DFT results

According to DFT-PBEsol, PbSnSSe (#160) (pressurized to 0.5 GPa) has a V/N of 25.8 Å3/atom.
At the MEAM (force field) level, SiC (#44) (pressurized to 5 GPa) (remark: without LO-TO splitting) shows a highest phonon wavenumber at q = 0 (without LO–TO splitting) of 1217 cm^-1. In experiments on SiC (3-layer polytype, F-43m) at ambient pressure, the highest zone-centre phonon is 795 cm⁻¹ (Raman).